formula; symmetry; functional; Drude plasma energy (mean over directions) [eV]; resistivity times mean free path, ρλ (mean over directions) [10⁻¹⁶ Ω m²]; measured
Pd; No. 225; WC; 7.080; 4.286; plasma energy 5.46 eV (Drude fit by eye to infrared optical constants)
Pt; Fm-3m; DFT (PBE); 8.485; 3.590; plasma energy 5.1 eV